Simulation summary

According to r²SCAN, La4Sn3 (No. 148) (on the lattice of La4Zn3) has a C33 of 113.2 GPa, a C44 of 21.85 GPa, a VRH Poisson's ratio of 0.356, a longitudinal wave speed c_L in a polycrystal of 3.916 km/s, a speed of sound (shear waves, polycrystal) of 1.851 km/s and a θ_D from the mean sound velocity of 205.8 K.
At the GGA-PBEsol level, ordered Sc4.5In1.5N (No. 164) shows a C33 of 186.0 GPa, a C44 of 55.91 GPa, a VRH Poisson's ratio of 0.221, a longitudinal wave speed c_L in a polycrystal of 5.948 km/s, a speed of sound (shear waves, polycrystal) of 3.558 km/s and a θ_D from the mean sound velocity of 441.3 K.
At the r²SCAN level, Pt5Au (No. 123) shows a C33 of 288.5 GPa, a C44 of 50.43 GPa, a VRH Poisson's ratio of 0.406, a longitudinal wave speed c_L in a polycrystal of 3.864 km/s, a speed of sound (shear waves, polycrystal) of 1.535 km/s and a θ_D from the mean sound velocity of 207.0 K.
At the r²SCAN level, Hf2Pd3Ag (No. 99) shows a C33 of 258.0 GPa, a C44 of 68.55 GPa, a VRH Poisson's ratio of 0.329, a longitudinal wave speed c_L in a polycrystal of 4.427 km/s, a speed of sound (shear waves, polycrystal) of 2.234 km/s and a θ_D from the mean sound velocity of 289.2 K.
At the GGA-PBEsol level, La4ZrN5 (No. 87) shows a C33 of 235.2 GPa, a C44 of 72.06 GPa, a VRH Poisson's ratio of 0.276, a longitudinal wave speed c_L in a polycrystal of 5.826 km/s, a speed of sound (shear waves, polycrystal) of 3.242 km/s and a θ_D from the mean sound velocity of 422.1 K.
At the HSE06 level, MoWB (No. 127) shows a C33 of 558.9 GPa, a C44 of 170.8 GPa, a VRH Poisson's ratio of 0.281, a longitudinal wave speed c_L in a polycrystal of 6.553 km/s, a speed of sound (shear waves, polycrystal) of 3.618 km/s and a θ_D from the mean sound velocity of 523.1 K.
According to r²SCAN, Cd2GeTe4 (No. 121) has a C33 of 32.42 GPa, a C44 of 18.60 GPa, a VRH Poisson's ratio of 0.295, a longitudinal wave speed c_L in a polycrystal of 2.742 km/s, a speed of sound (shear waves, polycrystal) of 1.478 km/s and a θ_D from the mean sound velocity of 149.4 K.
According to r²SCAN, Nb5Mo (No. 164) has a C33 of 207.4 GPa, a C44 of 52.32 GPa, a VRH Poisson's ratio of 0.440, a longitudinal wave speed c_L in a polycrystal of 4.987 km/s, a speed of sound (shear waves, polycrystal) of 1.637 km/s and a θ_D from the mean sound velocity of 213.5 K.
At the HSE06 level, Pt5PbGe (No. 123) shows a C33 of 274.8 GPa, a C44 of 65.44 GPa, a VRH Poisson's ratio of 0.348, a longitudinal wave speed c_L in a polycrystal of 4.026 km/s, a speed of sound (shear waves, polycrystal) of 1.942 km/s and a θ_D from the mean sound velocity of 254.2 K.
According to HSE06, SrB2O3F2 (No. 157) has a C33 of 117.0 GPa, a C44 of 41.52 GPa, a VRH Poisson's ratio of 0.201, a longitudinal wave speed c_L in a polycrystal of 6.506 km/s, a speed of sound (shear waves, polycrystal) of 3.978 km/s and a θ_D from the mean sound velocity of 606.4 K.
At the LDA level, Mg4S2SeTe (P-4m2) shows a C33 of 54.71 GPa, a C44 of 19.78 GPa, a VRH Poisson's ratio of 0.368, a longitudinal wave speed c_L in a polycrystal of 4.828 km/s, a speed of sound (shear waves, polycrystal) of 2.204 km/s and a θ_D from the mean sound velocity of 250.9 K.
At the r²SCAN level, NbVRh6 (No. 187) shows a C33 of 520.5 GPa, a C44 of 113.6 GPa, a VRH Poisson's ratio of 0.285, a longitudinal wave speed c_L in a polycrystal of 6.359 km/s, a speed of sound (shear waves, polycrystal) of 3.486 km/s and a θ_D from the mean sound velocity of 480.6 K.
According to r²SCAN, SrPdAl3 (No. 107) has a C33 of 119.6 GPa, a C44 of 43.41 GPa, a VRH Poisson's ratio of 0.275, a longitudinal wave speed c_L in a polycrystal of 5.362 km/s, a speed of sound (shear waves, polycrystal) of 2.986 km/s and a θ_D from the mean sound velocity of 359.4 K.
At the GGA-PBEsol level, Co4ZnAl3 (No. 123) (on the lattice of Co4ZnGa3) shows a C33 of 291.6 GPa, a C44 of 144.3 GPa, a VRH Poisson's ratio of 0.236, a longitudinal wave speed c_L in a polycrystal of 6.951 km/s, a speed of sound (shear waves, polycrystal) of 4.083 km/s and a θ_D from the mean sound velocity of 598.8 K.
According to r²SCAN, rhombohedral Al4C3 (No. 166) has a C33 of 394.1 GPa, a C44 of 114.6 GPa, a VRH Poisson's ratio of 0.210, a longitudinal wave speed c_L in a polycrystal of 10.64 km/s, a speed of sound (shear waves, polycrystal) of 6.449 km/s and a θ_D from the mean sound velocity of 942.0 K.
At the GGA-PBEsol level, MgTa2B6 (P6/mmm) shows a C33 of 483.4 GPa, a C44 of 242.1 GPa, a VRH Poisson's ratio of 0.151, a longitudinal wave speed c_L in a polycrystal of 7.995 km/s, a speed of sound (shear waves, polycrystal) of 5.125 km/s and a θ_D from the mean sound velocity of 805.6 K.
At the GGA-PBEsol level, ZnMoO3 (No. 161) shows a C33 of 180.5 GPa, a C44 of 97.75 GPa, a VRH Poisson's ratio of 0.343, a longitudinal wave speed c_L in a polycrystal of 6.822 km/s, a speed of sound (shear waves, polycrystal) of 3.332 km/s and a θ_D from the mean sound velocity of 507.3 K.
At the LDA level, 2H-ZnS shows a C33 of 168.4 GPa, a C44 of 27.35 GPa, a VRH Poisson's ratio of 0.345, a longitudinal wave speed c_L in a polycrystal of 5.616 km/s, a speed of sound (shear waves, polycrystal) of 2.734 km/s and a θ_D from the mean sound velocity of 345.3 K. Measurements on ZnS (P63mc) find a C33 of 140 GPa (single crystal, ultrasonic), a C44 of 29 GPa (single crystal, ultrasonic) and a Poisson's ratio of 0.31 (single crystal). Measurements on ZnS (F-43m) find a transverse speed of sound of 2.78 km/s (from the shear modulus and density). Measurements on ZnS (sphalerite, F-43m) find a longitudinal speed of sound of 5.38 km/s (isotropic polycrystal average). Measurements on ZnS (β (cubic), F-43m) find a Debye temperature of 340 K (single crystal).
According to r2SCAN+D3(BJ), WMo3S7Se (P3m1) has a C33 of 54.00 GPa, a C44 of 16.82 GPa and a VRH Poisson's ratio of 0.216.
According to GGA-PBEsol, SrCu4Sb4 (No. 87) has a C33 of 110.8 GPa, a C44 of 12.86 GPa, a VRH Poisson's ratio of 0.363, a longitudinal wave speed c_L in a polycrystal of 3.349 km/s, a speed of sound (shear waves, polycrystal) of 1.555 km/s and a θ_D from the mean sound velocity of 187.6 K.
According to GGA-PBEsol, YZr8 (No. 191) has a C33 of 192.2 GPa, a C44 of 36.05 GPa, a VRH Poisson's ratio of 0.280, a longitudinal wave speed c_L in a polycrystal of 4.882 km/s, a speed of sound (shear waves, polycrystal) of 2.698 km/s and a θ_D from the mean sound velocity of 314.9 K.
According to r²SCAN, Ni2PdIn2 (No. 156) (on the lattice of Ni2CuIn2) has a C33 of 305.8 GPa, a C44 of 35.81 GPa, a VRH Poisson's ratio of 0.365, a longitudinal wave speed c_L in a polycrystal of 4.677 km/s, a speed of sound (shear waves, polycrystal) of 2.156 km/s and a θ_D from the mean sound velocity of 288.1 K.
At the BLYP level, CsKOsO4 (No. 82) shows a C33 of 20.38 GPa, a C44 of 3.12 GPa, a VRH Poisson's ratio of 0.357, a longitudinal wave speed c_L in a polycrystal of 2.376 km/s, a speed of sound (shear waves, polycrystal) of 1.121 km/s and a θ_D from the mean sound velocity of 124.4 K.
At the GGA-PBEsol level, Nb2Rh2AlSb (No. 122) (on the lattice of Nb2Rh2InSb) shows a C33 of 217.4 GPa, a C44 of 71.97 GPa, a VRH Poisson's ratio of 0.300, a longitudinal wave speed c_L in a polycrystal of 5.444 km/s, a speed of sound (shear waves, polycrystal) of 2.912 km/s and a θ_D from the mean sound velocity of 361.9 K.